Benchmark for PbFCl-type ErOCl

Lattice constant c: calculated: DFT-PBEsol 6.582 Å | experiment: 6.579 Å (powder, Guinier XRD); 6.58 Å (α, PbFCl type)
Lattice constant a: calculated: DFT-PBEsol 3.825 Å | experiment: 3.88 Å (α, PbFCl type)